crystal & space group & system & functional & remark & result & experimental value \\
\hline
ScAgCuIn & #216 & - & r2SCAN meta-GGA & - & resistivity ρ at 300 K 17.6 μΩ cm & - \\
W5Mo4 & #139 & under 5 GPa pressure & DFT (PBEsol) & without LO-TO splitting & highest-frequency Γ mode without LO–TO splitting 258 cm^-1 & - \\
ordered MgBr0.25Cl0.25I1.5 & #8 & - & SCAN+rVV10 & - & cell volume per atom 32.3 Å³/atom & - \\
rock-salt TiC & Fm-3m & +1% uniaxial strain along [111] & HISS & - & cell volume per atom 9.9 Å³/atom & unstrained TiC (Fm-3m): volume 10.13 Å³/atom (diffraction) \\
tetragonal LaNbO4 & - & biaxially strained by +0.8% in the (001) plane & r2SCAN meta-GGA & - & static dielectric constant κ 16.8 & unstrained LaNbO4 (phase not stated): static permittivity 19.3 (ceramic, sintered at 1250 C) \\
Cs2AuI & #123 & - & DD-RSH-CAM & - & computed direct band gap 3.852 eV & - \\
Si4GeSn3 & R3m & - & HSE06 hybrid DFT & - & elastic constant C33 142.7 GPa; elastic constant C44 37.17 GPa; ν_VRH 0.255; Vickers hardness predicted by an empirical model 5.509 GPa; longitudinal wave speed cL in a polycrystal 5.022 km s⁻¹; polycrystalline shear wave velocity 2.881 km s⁻¹ & - \\
BaLa2Ag3 & #123 & - & r2SCAN meta-GGA & - & cell volume per atom 29.7 Å³/atom & - \\
ordered EuFe2As0.5P1.5 & #38 & - & HSEsol & - & spin polarization near the Fermi level 16.03 %; maximum site-projected spin moment 6.918 μB & - \\
Ba2MgP2 & #36 & - & vdW-DF3-opt2 & - & cell volume per atom 30.1 Å³/atom & - \\
K3AuI2 & I4/mmm & - & DFT (PBEsol) & - & me* 0.63 m₀ & - \\
LaNi & #12 & - & optB88-vdW & - & near-Fermi-level density of states (DOS, window half-width ≈ 0.4 eV) 1.227 states/eV per atom & - \\